DFT results

| Formula | Space group | System | experimental value | Functional | Remark | Calculated Eg [eV] |
|---|---|---|---|---|---|---|
| ordered CoAl0.5Ga0.5 | Fm-3m, no. 225 | at the lattice parameters of Co2MnGa | - | r2SCAN | - | 0.00 |
| GaP | P-6m2 | at 1.5 GPa | GaP (phase not stated) at ambient pressure: band gap = 2.25 eV (300 K, thermal band gap) | rev-vdW-DF2 | - | 0.00 |
| ScBCO | - | sheet | - | LDA | - | 0.31 |
| Ga2AlP3 | P3m1, no. 156 | - | - | GW (G₀W₀@PBEsol) | - | 2.11 |
| inverse trirutile Cr2WO6 | P42/mnm, no. 136 | ferromagnetic (100) sheets with alternating magnetization | - | RPBE | - | 0.00 |
| Ag2O3 (silver(III) oxide) | Fdd2, no. 43 | - | - | WC | - | 0.37 |
| ilmenite cadmium metastannate | R-3, no. 148 | - | band gap = 3.07 eV (ilmenite) | PBE+D3 | - | 1.09 |
| Mg3ZnS3Se | Pmm2 | -2% biaxial strain in the (001) plane | - | PBEsol | - | 2.47 |
| LiV2O5 | Pmmn | - | - | HSE06 | - | 1.00 |
| Na2NbSbO6 | R3, no. 146 | - | - | WC | - | 2.69 |
| Hg2AsI | P3m1, no. 156 | - | - | LAK | - | 0.00 |
| TlInBi2 | P4/mmm, no. 123 | - | - | rSCAN | - | 0.00 |
| Sn2Sb2Se5 | Cm | - | - | AM05 | - | 0.00 |
| W2Mo2S7Se | P3m1, no. 156 | under 1.5 GPa | - | rev-vdW-DF2 | - | 0.68 |
| WTiMoS6 | - | sheet, uniaxial ΔL/L0 = -1% along the in-plane direction orthogonal to a shortest lattice vector | - | GFN1-xTB (tight binding) | doubtful: the gap is so narrow that the bands may be crossed or inverted | 0.13 |
| Mo4Se3Te5 | Pm | -1% biaxial strain in the (001) plane | - | PBE+D2 | - | 0.70 |
| ferroelectric orthorhombic hafnia | - | - | HfO2 (phase not stated): band gap = 5.65 eV (indirect) | HSE06@PBE | - | 6.27 |
| GeSb2SeTe3 | - | sheet, -1% uniaxial strain along a shortest lattice vector | - | PBE0@PBE | doubtful: the step to a band edge, which was taken from another method's bands, may not hold here | 1.67 |
| ZnSiN2 | P3m1 | at 3 GPa | - | r2SCAN0 | - | 2.93 |
| rock-salt lead telluride | Fm-3m, no. 225 | +0.8% (111) biaxial strain | unstrained PbTe (cubic, Fm-3m): band gap = 0.29 eV (300 K) | GW (G₀W₀@PBE) | - | 0.78 |
| ordered Ga0.5Al0.5Sb | P3m1, no. 156 | - | - | PBEsol | - | 0.16 |
| SrAg4PbO4 | C2, no. 5 | biaxially strained by +3% in the (010) plane, cell otherwise fixed | - | HSE06 | - | 2.98 |
| ZnHgSSe | R3m, no. 160 | - | - | HSE06@PBE | - | 1.22 |
| γ-silicon nitride | - | - | band gap = 4.8 eV (cubic spinel, powder, soft X-ray absorption and emission spectroscopy) | LAK | - | 4.30 |